First-principles data

| Crystal | Symmetry | Case | Method | Volume [Å³/atom] | measured |
|---|---|---|---|---|---|
| Al5CoSc | P4/mmm | - | PBEsol | 16 | - |
| indium monochloride | Cmcm | - | rev-vdW-DF2 | 29 | InCl (P213): volume 29.56 Å³/atom (diffraction) |
| InSn | P4/mmm | - | HSE06 | 27 | - |
| InZrSeS | R3m | - | PBEsol | 23 | - |
| GaSrBa | F-43m | - | r2SCAN | 42 | - |
| LuHAt2 | P6_3/mmc | P = 4 GPa | PET-MAD-S 1.6+D3(BJ) (machine-learned potential) | 24 | - |
| Ag2PbO2 | C2/c | -2.4% biaxial strain in the (010) plane | r2SCAN+rVV10 | 17 | unstrained Ag2PbO2 (C2/c): volume 17.34 Å³/atom (diffraction) |
| C2HgN2S2 | C2/m | P = 1 GPa | HSE06+D3 | 19 | C2HgN2S2 (C2/m) at ambient pressure: volume 20.12 Å³/atom (diffraction) |
| PdAl2 | Fm-3m | - | r2SCAN | 17 | - |
| Rh3ZrY2 | P-3m1 | - | PBEsol | 19 | - |
| LuAl | Pm-3m | - | GAM | 21 | - |
| indium(II) sulfide | R-3m | - | rev-vdW-DF2 | 27 | InS (Pnnm): volume 23.29 Å³/atom (diffraction) |
| Al2Ti | Pmmn | - | r2SCAN+rVV10 | 16 | Al2Ti (Cmmm): volume 16.09 Å³/atom (diffraction) |
| Pb3P4 | P-43m | - | LDA | 25 | - |
| PNO2F6 | C2/m | at 2 GPa | HSE06+D3 | 11 | - |
| Ga6Ca | P4/mmm | - | optPBE-vdW | 21 | - |
| SnBaK2I6 | R3 | - | PBEsol | 47 | - |
| NiRhIrZr | Pmmm | - | r2SCAN+rVV10 | 15 | - |
| In2Pd3AgAu2 | C222 | - | PBEsol | 17 | - |
| Ga2ZnGeO6 | R3 | - | r2SCAN | 10 | - |
| wurtzite ZnTe | P63mc | +3% biaxial strain in the (11-20) plane | PBEsol | 29 | unstrained ZnTe (P63mc): volume 27.59 Å³/atom (diffraction) |
| ordered Sc0.75Al0.25N | I4/mmm | -0.5% equibiaxial strain in (001) | SevenNet-l3i5 (machine-learned potential) | 11 | - |
| ordered In0.2Ga0.8P0.6As0.4 | R3m | P = 1.5 GPa | r2SCAN | 22 | - |
| SrAuO2 | C2/m | - | PET-OMAD-S (machine-learned potential) | 15 | - |
| Ti3Cu2 | I4/mmm | at 4 GPa | EAM (force field) | 15 | - |
| Sr4BaN2O2 | C2/m | - | PBEsol0 | 21 | - |
| KScO2 | P63/mmc | - | PBEsol | 13 | - |
| MgZr2Ti | P4/mmm | - | r2SCAN-L | 21 | - |
| CoNiCu2 | P4/mmm | - | MACE-MPA-0 (machine-learned potential) | 12 | - |
| PtNiGe | F-43m | - | PET-OMat-S (machine-learned potential) | 15 | - |
| B1 gallium(III) nitride | - | -3% equibiaxial strain in (111) | PET-OMat-S+D3(BJ) (machine-learned potential) | 9 | unstrained GaN (P63mc): volume 11.52 Å³/atom (diffraction) |
| CoNiO2 | R-3m | +2.4% equibiaxial strain in (0001) | r2SCAN-L | 10 | - |